DFT results

compound & space group & theory & result & expt. \\
\hline
RhVS$_4$ & Pnma, No. 62 & HSE06+D3 & calculated least direct gap 1.33 eV; density 4.91 g/cm³ & - \\
Zn$_2$W$_3$O$_8$ & R3m, No. 160 & r²SCANh & calculated least direct gap 2.22 eV; density 9.08 g/cm³; energy above competing phases 115 meV/atom & - \\
SrTcO$_3$ & Cmc2$_1$, No. 36 & HSE06 hybrid DFT & calculated least direct gap 2.91 eV & - \\
ferrous orthotitanate & C2/m, No. 12 & HSE06 hybrid DFT & calculated least direct gap 2.46 eV; density 4.81 g/cm³; energy above competing phases 12 meV/atom & Fe2TiO4 (Fd-3m): band gap 2.12 eV; Fe2TiO4 (ulvöspinel, Fd-3m): density 4.8 g/cm³ \\
ilmenite-type manganese metagermanate & R-3, No. 148 & r²SCAN+U & calculated least direct gap 2.68 eV & - \\
Sc(AsF6)F2 & C2/m & r²SCAN+rVV10 & calculated least direct gap 6.03 eV & - \\
Zn3VO5 & P-1 & r²SCAN+U & calculated least direct gap 1.35 eV & - \\
RaZrF$_6$ & Fm-3m, No. 225 & HSE06 hybrid DFT & calculated least direct gap 8.91 eV & - \\
lithium manganate & P-4m2, No. 115 & r²SCAN+U & calculated least direct gap 1.00 eV & LiMn2O4 (Fd-3m): band gap 1.2 eV \\
ordered Cs$_{0.75}$Na$_{0.25}$Ge & Pnma, No. 62 & HSE06 hybrid DFT & calculated least direct gap 1.73 eV; calculated band gap with spin-orbit coupling 1.71 eV; density 3.82 g/cm³; energy above competing phases -3 meV/atom & - \\
Cd$_4$AlPTe$_4$ & P2$_1$, No. 4 & r²SCAN+rVV10 & calculated least direct gap 0.10 eV & - \\
hafnium oxysulfide & P2$_1$3, No. 198 & HSE06 hybrid DFT & calculated least direct gap 4.78 eV; calculated band gap with spin-orbit coupling 3.89 eV & - \\
Ba$_2$RuO$_6$ & P-1, No. 2 & r2SCAN meta-GGA & calculated least direct gap 0.36 eV & - \\
Cs$_2$Hg$_3$Sn$_2$ & I2$_1$3, No. 199 & HSE06 hybrid DFT & calculated least direct gap 0.34 eV; calculated band gap with spin-orbit coupling 0.44 eV & - \\
Zn$_2$InAsN$_4$ & Pc, No. 7 & HSE06 hybrid DFT & calculated least direct gap 2.30 eV & - \\
Y$_6$TiF$_{22}$ & P-1, No. 2 & HSE06 hybrid DFT & calculated least direct gap 6.09 eV & - \\